Calculations on Mn on Zn's site in ZnMoO4 in P-1 with the study of a defect in HSE06 (with r2SCAN's lattice and size correction) yield a donor level below the CBM (HSE06) of 3.00 eV and a min(ET − EV, EC − ET) for the deepest defect level in HSE06 of 2.30 eV.
Calculations on orthorhombic Sn2Pt3Sb4 in Pbca with DFT (r2SCAN) yield a formation energy per atom of -0.46 eV per atom.
Calculations on tetragonal BeAg2SiTe4 in I-42m with r2SCAN+rVV10 yield a donor level depth EC − ED (hydrogenic model) of 30.8 meV, an effective donor Bohr radius aD of 20.3 Å and a static dielectric constant for point-charge screening of 11.5.
Calculations on tetragonal BeCdO2 in I-42d with r2SCANh yield a calculated direct gap Eg^dir of 2.83 eV, a calculated energy gap including spin-orbit interaction of 2.75 eV, a calculated density of 6.20 g cm⁻³ and an energy above the lowest-energy combination of other phases of 111 meV per atom.
Calculations on tetragonal Ni16Mg7SrO32 in I-42m with r2SCAN+U yield an elastic shear modulus of 52 GPa and a Young's modulus of 141 GPa.
Calculations on rhombohedral Pd6Ca2Sb in R-3m with DFT (r2SCAN) yield a mean atomic volume of 19.1 Å³ per atom.
Calculations on the (110) surface of rutile SnO2 in P42/mnm with r2SCAN+rVV10 yield an electron affinity χ from a semilocal functional of 6.76 eV and a semilocal IP of 8.24 eV. Measurements on SnO2 (P42/mnm) find an electron affinity of 4.5 eV and an ionisation energy of 8.6 eV.
Calculations on hexagonal Hf5Si3 in P63/mcm (compare: mixture) with RPBE against the same mixture relaxed again yield an E_RPBE(compound) − E_RPBE(competing-phase mixture) of 35 meV per atom.
With r2SCAN+rVV10, we obtain for cubic UN2 in Fm-3m a formation energy per atom of -1.61 eV per atom.
Calculations on trigonal La2SbH3(01-11) surface in P-3m1 with DFT (r2SCAN) yield a surface energy γ of 0.56 J m⁻².
With r2SCAN+rVV10, we obtain for keithconnite (Pd20Te7) an elastic shear modulus of 25 GPa and a Young's modulus of 70 GPa.
Calculations on rock-salt ZrB in Fm-3m with DFT (r2SCAN) yield an energy above the lowest-energy combination of other phases of 360 meV per atom and a DOS at the Fermi level of 0.55 per eV per atom.
Calculations on interstitial B in BaLa8CoSi6O26 in P3 with r2SCAN+U yield a partial atomic volume of a single added B atom of 36.4 Å3 and a net cell magnetic moment change ΔM for one added B atom of -1 Bohr magnetons.
Calculations on monoclinic Cu15Ba16LiO24 in Cm (without spin polarization) with r2SCANh yield a mean atomic volume of 21.0 Å³ per atom.
With DFT (r2SCAN), we obtain for triclinic PdGe15Te8Se8 in P1 a mean atomic volume of 25.4 Å³ per atom.
With r2SCAN+rVV10, we obtain for rhombohedral ordered Hg0.2Cd0.8S(11-20) surface in R3m an electron affinity χ from a semilocal functional of 4.99 eV and a semilocal IP of 5.95 eV.
Calculations on a neutral Cd vacancy in Cd3ZnSe4 in P-43m with r2SCAN+rVV10 yield a change in net magnetic moment per vacancy of 0.00 Bohr magnetons.
With DFT (r2SCAN), we obtain for the (110) surface of Ba16LaAg8Sc7O32 in I4/mmm a surface energy γ of 0.81 J m⁻².
With hybrid DFT (HSE06), we obtain for Gd2WO6 in P212121 a calculated direct gap Eg^dir of 4.95 eV and a calculated energy gap including spin-orbit interaction of 4.87 eV.
Calculations on cubic PdSe2(100) surface with DFT (r2SCAN) yield a work function φ of 4.99 eV. In the lab, PdSe2 (puckered pentagonal layered, Pbca) shows a work function of 4.88 eV (film, 20 layers, Kelvin probe force microscopy).
With r2SCAN+rVV10, we obtain for triclinic ZnCu2SiTeS3 in P1 a mean atomic volume of 19.6 Å³ per atom.
With the study of adsorption in HSE06 (starting from r2SCAN's structures), we obtain for orthorhombic GaNbGe(110) surface in Fdd2 a hybrid-DFT (HSE06) adsorption energy for *H of -0.48 eV, a hybrid-DFT (HSE06) adsorption energy for *N of -1.08 eV and a HSE06 adsorption energy of H relative to that of N of 0.61 eV.
With hybrid DFT (HSE06), we obtain for luzonite-type In0.25Ga0.75N a calculated direct gap Eg^dir of 2.16 eV, a calculated energy gap including spin-orbit interaction of 2.15 eV, a calculated density of 6.40 g cm⁻³ and an energy above the lowest-energy combination of other phases of 74 meV per atom. Experiment gives In0.25Ga0.75N (alloy, wurtzite, P63mc) a band gap of 2.71 eV (film, spectroscopic ellipsometry). Experiment gives In0.25Ga0.75N (alloy, P63mc) a band gap of 2.55 eV (film, 105 nm, 295 K, optical transmission).
Calculations on tetragonal Ta2Ba3O7 in I4/mmm with r2SCAN+rVV10 yield a calculated density of 8.23 g cm⁻³, an energy above the lowest-energy combination of other phases of 20 meV per atom, a cohesive energy per atom of 6.77 eV per atom and a DOS at the Fermi level of 0.23 per eV per atom.